DFT results

Within spline MEAM (force field), a neutral tantalum self-interstitial in bcc tantalum (32-atom cell, from the pure elements) is found to have a formation energy of 8.35 eV.

Within PBE0@PBE, InAl<sub>2</sub>P<sub>2</sub>As(1 0 0) surface (Imm2, orthorhombic) (8.0 Å film) is found to have an ionization potential of 6.23 eV.

NaCl-type tin selenide was studied in PET-OMAD-S (machine-learned potential), where its volume equals 26.3 Å³/atom. Experimentally, SnSe (Fm-3m) has a volume of 27.27 Å³/atom (diffraction).

A 2D form of copper lead oxide CuPbO<sub>2</sub> (P4mm, tetragonal) (4 layers) was studied in LDA, where its density of states within about 0.2 eV of the Fermi level equals 0.274 states/eV per atom.

A sheet of WMoO6 (Pm) (1 layer) was studied in rev-vdW-DF2 (remark: doubtful), where its ionization potential equals 9.00 eV.

Neutral iron on the cobalt site in FeCoPd intermetallic (Imm2, orthorhombic) (27-atom cell, from the pure elements) was studied in PBEsol, where its formation energy equals -0.01 eV.

Within SevenNet-l3i5 (machine-learned potential), a neutral arsenic monovacancy (next to 4 Ga) in Ga<sub>2</sub>AlAs<sub>2</sub>Sb (Imm2, orthorhombic) (30-atom cell, from the pure elements) is found to have a formation energy of 2.54 eV.

Within PBE, the (11-20) surface of w-BN (P63mc) (11.5 Å film) is found to have an ionization potential of 6.70 eV.

Within PBEsol, the calcium silver gallium antimonide CaAgGaSb<sub>2</sub> (P3m1, trigonal) is found to have a lattice constant a of 4.520 Å, a lattice constant c of 7.363 Å, a density of 5.878 g/cm³, a mean distance to the nearest neighbour of 2.796 Å and a shortest distance between two atoms of 2.679 Å.

Within LDA, ordered W<sub>0.75</sub>Mo<sub>0.25</sub>Si<sub>2</sub>(0 1 0) surface (Cmmm, orthorhombic) (7.9 Å film) is found to have a density of states within about 0.2 eV of the Fermi level of 0.571 states/eV per atom.

Within PBEsol, a neutral oxygen monovacancy in ilmenite lithium niobate (40-atom cell, from the pure elements) is found to have a formation energy of 5.70 eV.

SrAl<sub>4</sub> intermetallic (I4/mmm, tetragonal) was studied in PET-OMat-S (machine-learned potential), where its volume equals 22.3 Å³/atom.